Compound; Space group; System; Theory; Remark; Result; experiment
ZrMoGe2Si2; #38; -; DFT (PBE); -; cell volume per atom 15.9 Å³ per atom; -
Li3OCl; #221; -; MACE-MPA-0 (machine-learned potential); -; formation energy -1.90 eV per atom; -
InS; -; nanosheet; HSE06@PBE; -; ionization potential (IP) 6.92 eV; -
ScInN2; #156; superlattice, 1/1 stacking; PET-OMAD-S (machine-learned potential); -; "Voigt–Reuss–Hill shear modulus 46.79 GPa; Young's modulus (Voigt–Reuss–Hill average) 126.2 GPa; maximum zone-centre vibrational frequency of the computational cell 575.9 cm^-1; VRH Poisson's ratio 0.349; polycrystalline longitudinal elastic wave velocity v_l 6.184 km/s; isotropic aggregate V_S 2.977 km/s"; -
Ir2Pd3; #71; -; DFT (PBE); doubtful: it includes the strain energy of another functional's geometry; formation energy 0.18 eV per atom; -
Si3Ge3Sn2; #6; superlattice, 1/1 stacking; DFT (r2SCAN); -; "crystal density 4.558 g/cm³; average nearest-neighbor distance ⟨d_NN⟩ 2.455 angstrom; cell length a 6.786 angstrom; lattice parameter b 4.089 angstrom; unit-cell edge length c 7.085 angstrom; β (conventional cell) 90.00 degrees"; -
HfZr3C2N2; #25; superlattice, 2/2 stacking; DFT (PBEsol); -; formation energy -1.50 eV per atom; -
cubic perovskite SrTiO3; -; -; GLLB-SC; -; conduction-band effective mass 0.74 m0; electron mass = 1.8 mₑ (roughly, a density-of-states mass, at light doping, below 9 K, from the electronic specific heat, on Nb-doped single crystals)
Pb; Fm-3m; -; DFT (PBE); -; "isotropically averaged Drude plasma energy 9.429 eV; orientationally averaged ρλ figure of merit 8.038 10⁻¹⁶ Ω m²"; plasma energy = 7.36 eV (from a Drude fit to permittivity)
PtO2; -; nanosheet, two monolayers stacked with a 180° twist, oxygen above deeper-lying oxygen; vdW-DF-C09; doubtful; ionization potential (IP) 7.10 eV; -
hexagonal CdTe; -; -; DFT (PBEsol); -; conduction-band effective mass 0.05 m0; CdTe (F-43m): electron mass = 0.11 m_e (density-of-states)
Bi2Te3; -; nanosheet, bilayer, parallel stacking, Te over Te; PBE+D3(BJ); -; ionization potential (IP) 5.10 eV; -
otavite (CdCO3); R-3c; -; DFT (PBEsol); -; cell volume per atom 11.5 Å³ per atom; volume = 11.39 Å³/atom (diffraction)
La2Te2BrCl; #26; superlattice, 1/1 stacking; MACE-MPA-0 (machine-learned potential); -; bulk modulus B 56 GPa; -
WSe2; -; nanosheet, parallel-stacked bilayer with Se in the hollow position; PW91; doubtful; electron affinity 3.58 eV; -
SnSi2Ge3; #44; -; optB86b-vdW; doubtful: it includes the strain energy of another functional's geometry; formation energy 0.06 eV per atom; -
HfFeNi; #74; superlattice, 1/1 stacking; DFT-LDA; -; magnetic moment 0.48 μ_B/atom; -
InSbSe2Te; -; nanosheet; DFT (r2SCAN); -; calculated direct band gap 1.305 eV; -
GeScSbSe4; -; nanosheet, bilayer, one layer rotated by 180°, Se directly above Se; DFT (r2SCAN); doubtful; electron affinity 5.04 eV; -
ScSbTe3; -; nanosheet, 2L, parallel, top-layer Te over bottom-layer Sb; DFT-LDA; doubtful: the gap is so narrow that the bands may be crossed or inverted; calculated band gap 0.10 eV; -
ZnCdHg4S2Te4; #156; superlattice, 2/2 stacking; PET-MAD-S 1.6 (machine-learned potential); -; cell volume per atom 31.0 Å³ per atom; -
InGaS2; -; nanosheet, bilayer, one layer rotated by 180°, S directly above S; DFT (PBE); -; calculated direct band gap 1.617 eV; -
Ni2GeSi; #11; -; DFT (PBE); -; mean density of states in a window of roughly ±0.4 eV centred on E_F 0.315 states/eV per atom; -
MoSeTe; -; nanosheet, bilayer, 180° twist, Te on top of Se; DFT (r2SCAN); doubtful; electron affinity 4.91 eV; -
WSiC2; #186; -; DFT (PBEsol); -; "cell length a 3.088 angstrom; unit-cell edge length c 11.20 angstrom; crystal density 8.478 g/cm³; average nearest-neighbor distance ⟨d_NN⟩ 1.928 angstrom; mean W–neighbor distance (4 nearest neighbors) 2.049 angstrom"; -
YScIn2Al2N6; P3m1; 2 + 2 superlattice; SevenNet-0 (machine-learned potential); -; formation energy -0.80 eV per atom; -
MoTe2; -; nanosheet, bilayer, one layer rotated by 180°, Te at the hollow site; rev-vdW-DF2; -; electron affinity 4.02 eV; -
CdF2; -; nanosheet, untwisted bilayer, F over a subsurface F site of the other layer; PBE+D3(BJ); -; "cell length a 3.544 angstrom; average nearest-neighbor distance ⟨d_NN⟩ 2.280 angstrom; out-of-plane distance between the outermost atoms 6.312 angstrom; center-to-center interlayer distance 4.297 angstrom"; -
L12 NbCo3; -; -; WC; -; calculated band gap 0.00 eV; -
TaSnSe2S2; #6; superlattice, 1/1 stacking; DFT (r2SCAN); -; mean density of states in a window of roughly ±0.4 eV centred on E_F 0.297 states/eV per atom; -
Sn2Ge2SeSTe2; #6; superlattice, 1/1 stacking; DFT-LDA; -; conduction-band effective mass 0.33 m0; -
WS2; -; sheet, two layers, parallel, S over a hollow; hybrid DFT (HSE06); -; calculated band gap 1.88 eV; -